Computed values

hexagonal Ir1 Si3 (space group P63mc) by PBE0 -> volume 15.2 Å³ per atom [expt.: volume 13.57 Å³/atom (diffraction)]
GdRh2Si2 (space group I4/mmm) by r2SCANh -> volume 16.3 Å³ per atom
tetragonal O1 Se1 Th1 (space group P4/nmm) by DFT-PBE -> volume 19.4 Å³ per atom [expt.: volume 18.88 Å³/atom (100 K, diffraction)]
tetragonal In1 P1 S4 (space group I-4) by SCAN -> volume 24.7 Å³ per atom [expt.: volume 23.87 Å³/atom (diffraction)]
orthorhombic Cd1 Cs2 Ge3 S8 (space group P212121) by r2SCAN+rVV10 -> volume 27.9 Å³ per atom [expt.: volume 28.32 Å³/atom (293 K, diffraction)]
C16 Zr2Ni (space group I4/mcm) by revPBE+D3 -> volume 17.4 Å³ per atom [expt.: volume 18.47 Å³/atom (diffraction)]
Cs2HgSn3Se8 (space group P212121) by revPBE (remark: it relaxed far from the starting structure) -> volume 43.6 Å³ per atom [expt.: volume 33.20 Å³/atom (293 K, diffraction)]
orthorhombic Rh2 Si1 (space group Pnma) by BEEF-vdW -> volume 13.6 Å³ per atom